formula & space group & system & functional & remark & highest zone-center phonon frequency [cm-1] & measured \\
\hline
sodium nickel fluoride Na2NiF6 & Fm-3m, no. 225 & - & PBE & without LO-TO splitting & 635 & - \\
In3PAs2 & Imm2, no. 44 & - & MACE-MPA-0 (machine-learned potential) & without LO-TO splitting & 299 & - \\
CsCl-type AlFe & - & biaxially strained by +1.2% in the (001) plane & MEAM (force field) & without LO-TO splitting & 235 & - \\
PdAg2Sn intermetallic & Fm-3m, no. 225 & - & SevenNet-l3i5 (machine-learned potential) & without LO-TO splitting & 134 & - \\
CoAuCu2Sn4 intermetallic & P3m1, no. 156 & - & PET-OMat-S (machine-learned potential) & without LO-TO splitting & 223 & - \\
ordered Zn0.875Mg0.125 & P-6m2, no. 187 & - & PET-OMat-S (machine-learned potential) & without LO-TO splitting & 272 & - \\
As2Se3 & - & atomically thin sheet & LDA & without LO-TO splitting & 294 & - \\
gray antimony (Sb) & - & - & PET-OMat-S (machine-learned potential) & without LO-TO splitting & 149 & highest zone-centre phonon 150.8 cm⁻¹ (single crystal, 290 K, femtosecond pump-probe reflectivity) \\
wurtzite AlN & - & biaxially strained by +2.4% in the (11-20) plane & PBEsol & without LO-TO splitting & 685 & AlN (F-43m): highest zone-centre phonon 646 cm⁻¹ (film, infrared spectroscopic ellipsometry) \\
ReO3-type AlF3 & - & biaxially strained by -0.75% in the (111) plane & PBEsol & without LO-TO splitting & 679 & - \\
iron cobalt boride FeCoB2 & P2_1/m, no. 11 & - & PET-OMat-S (machine-learned potential) & without LO-TO splitting & 728 & - \\
trigonal BaSi2 & P-3m1, no. 164 & (0001) in-plane biaxial strain of -4.5%, no out-of-plane cell relaxation & revPBE & without LO-TO splitting & 462 & BaSi2 (orthorhombic, Pnma): highest zone-centre phonon 486 cm⁻¹ (film, Raman microscopy) \\
ScSbI6 & - & atomically thin sheet & PET-OMat-S (machine-learned potential) & without LO-TO splitting & 217 & - \\
ordered Cd0.5Zn0.5S0.5Se0.5 & P3m1, no. 156 & - & RPBE+U & without LO-TO splitting & 252 & - \\
tantalum niobium carbide Ta2NbC3 & I4/mmm, no. 139 & - & PET-OMAD-S (machine-learned potential) & without LO-TO splitting & 635 & - \\
Cd2SSe & P3m1 & - & PBE & without LO-TO splitting & 248 & - \\